First-principles data

Task: estimate the r2SCAN result for Pd3RuO8 [R-3m] (remark: the magnetic order is undecided).
Answer: magnetization M 0.17 μB/atom

Q: What does Boltzmann equation in r²SCAN+U give for F2OW [I4/m] (temperature: 300) (remark: without scattering by spins)?
A: The r2SCAN+U BTE lattice thermal conductivity κ_lat at 300 K, averaged over x, y and z is 8.93 W/mK, the lattice thermal conductivity along the least conductive direction at 300 K (r2SCAN+U) is 7.65 W/mK and the maximum-to-minimum directional phonon thermal conductivity ratio at 300 K from r²SCAN+U is 1.5.

Task: estimate the r²SCAN, quasi-harmonic to first order result for BeMgO4Si [R3].
Answer: direction-averaged linear expansion coefficient α_L(300 K) computed with the r2SCAN functional 2.3 10⁻⁶/K, linear thermal expansivity α averaged from 300 K to 1000 K using the r2SCAN meta-GGA 4.4 10⁻⁶/K, r2SCAN Grüneisen parameter γ at 300 K 0.42 and r2SCAN thermal pressure coefficient at 300 K 1.00 MPa/K

Task: estimate the r²SCAN+rVV10 result for As3Ge2Sb [Pmc2_1].
Answer: crystal density 5.41 g/cm³, energy above the convex hull of competing phases -3 meV/atom and cohesive energy 3.40 eV/atom

Task: estimate the HSE06 result for YInS2 [R-3m].
Answer: magnetization M 0.00 μB/atom

Task: estimate the HSE06 result for Al2CdS4 [Pc].
Answer: calculated energy band gap 4.00 eV
Measurements on Al2CdS4 (I-4) find a band gap of 3.82 eV (single crystal, 295 K, transmittance and reflectance).

Q: What does r²SCAN+rVV10 give for Mo2OsTe4 [P-1]?
A: The calculated energy band gap is 0.40 eV.

Q: What does r2SCAN give for CdCu2GeS3Se [Cm]?
A: The crystal density is 4.92 g/cm³, the energy above the convex hull of competing phases is 14 meV/atom and the cohesive energy is 3.51 eV/atom.

Q: What does HSE06+D3 give for WTe2 [R3m]?
A: The calculated energy band gap is 1.07 eV.
In the lab, WTe2 (1T', 6-layer polytype) shows a band gap of 0.06 eV (quantum spin Hall monolayer on bilayer graphene/6H-SiC, ARPES).

Task: estimate the PBEsol, with HSE06's band energies result for half-Heusler GePdZr [F-43m] (carriers: holes).
Answer: full-matrix-element hole mobility along the axis where it is largest 180 cm²/(V s), weighted hole mobility μ(m*_DOS/m_e)^(3/2) 250 cm²/(V s), momentum relaxation time τ_m for holes 76 fs, magnitude of the Seebeck coefficient at a hole concentration of 10¹⁸ cm⁻³ in that model 480 μV K⁻¹, acoustic-phonon contribution to the hole resistivity, to the nearest 5% 30 % and valence-band DOS mass m*_DOS based on HSE06 band energies 1.28 m0

Q: What does HSE06 give for K2Pd3Te4 [P4/nmm]?
A: The calculated energy band gap is 1.03 eV.

Task: estimate the r²SCAN+rVV10 result for the (010) facet of BiCsMg2Se [Cmcm].
Answer: E_vac − E_VBM 2.34 eV